First-principles data

DFT (LDA) predicts that Al6PAs2Sb3 (#156) (remark: doubtful: the gap is so narrow that the bands may be inverted) has an electron effective mass of 0.19 m_e.

rVV10 gives Ti2Mo2S5Se3 (P3m1) a density of states within about 0.4 eV of the Fermi level of 0.309 states/eV per atom, a shear modulus (Hill average) of 23.76 GPa, a Young's modulus (Hill average) of 61.36 GPa, an elastic constant C11 of 154.5 GPa, an elastic constant C12 of 52.23 GPa and an elastic constant C13 of 12.97 GPa.

DFT (r2SCAN) gives Zn3As2O8 (#2) a formation energy of -1.52 eV/atom.

DFT (r2SCAN) gives PbSnSSe (#166) (remark: without LO-TO splitting) a highest zone-center phonon of 226 cm-1.

optB88-vdW gives Hf3SnC (#221) a bulk modulus of 145 GPa.

DFT-PBEsol predicts that LaFe2Ge2 (#139) (+0.8% [100] uniaxial strain) (remark: without LO-TO splitting) has a highest zone-center phonon of 318 cm-1.

hybrid DFT (HSE06) predicts that YNiC2 (#38) has a calculated band gap of 0.00 eV.

SevenNet-0 (machine-learned potential) predicts that Sr2Sc3InO8 (#8) (+1.5% (100) biaxial strain) has a volume of 13.4 Å³/atom.

hybrid DFT (HSE06) gives SrZnOTe (#36) a volume of 23.9 Å³/atom.

hybrid DFT (HSE06) predicts that FrOsF6 (#166) (-1% (10-10) biaxial strain) has a volume of 20.5 Å³/atom.

optB88-vdW gives KIrSe2 (P-3m1) a volume of 23.6 Å³/atom.

PET-OMat-S (machine-learned potential) gives InAsSnS (#160) a shear modulus (Hill average) of 14.20 GPa, a Young's modulus (Hill average) of 36.63 GPa, an elastic constant C11 of 70.22 GPa, an elastic constant C12 of 46.81 GPa, an elastic constant C13 of 11.08 GPa and an elastic constant C33 of 28.69 GPa.

HSE12s predicts that Hf2ZrPt3Ni3Zn3 (#44) has a density of states within about 0.4 eV of the Fermi level of 0.480 states/eV per atom.

DFT (LDA) predicts that YScSbAsO8 (#119) (remark: doubtful) has a hole mass (harmonic mean over directions) of 2.742 m_e.

SOGGA gives In2Ga3NAs4 (#160) (+3% (0001) biaxial strain) a lowest optical phonon at the zone centre (negative if imaginary) of 33.18 cm⁻¹.

DFT (r2SCAN) gives VS (P-6m2) a volume of 13.1 Å³/atom. In experiments on VS (P63/mmc), the volume is 14.21 Å³/atom (diffraction).

HSE03 predicts that Pb3ZnSe2Te2 (#166) has a calculated smallest direct gap of 0.766 eV and a hole mass (harmonic mean over directions) of 0.183 m_e.

hybrid DFT (HSE06) gives Ta3Ru (#225) (in the Ta3Nb lattice) a density of states within about 0.2 eV of the Fermi level of 0.638 states/eV per atom and a mean Fermi velocity of 4.599 10⁵ m/s.

hybrid DFT (HSE06) predicts that MgSn5Te6 (#12) has a calculated smallest direct gap of 0.540 eV and a hole mass (harmonic mean over directions) of 0.087 m_e.

DFT (r2SCAN) predicts that Ru3Sb2 (#164) has a formation energy of 0.14 eV/atom.

DFT-PBEsol gives Ba2IrZnO6 (Fm-3m) (remark: not the ground state; without LO-TO splitting) a highest zone-center phonon of 729 cm-1.

DFT-PBEsol predicts that Na3Ag2F4Br (#8) has a volume of 16.0 Å³/atom.

HSE06+D3(BJ) predicts that 3R-GaSe has a calculated smallest direct gap of 1.855 eV. Experiment gives it a band gap of 2.1 eV (Photoluminescence).

PET-OMAD-S (machine-learned potential) gives HfTa2C2 (Immm) (remark: without LO-TO splitting) a highest zone-center phonon of 674 cm-1.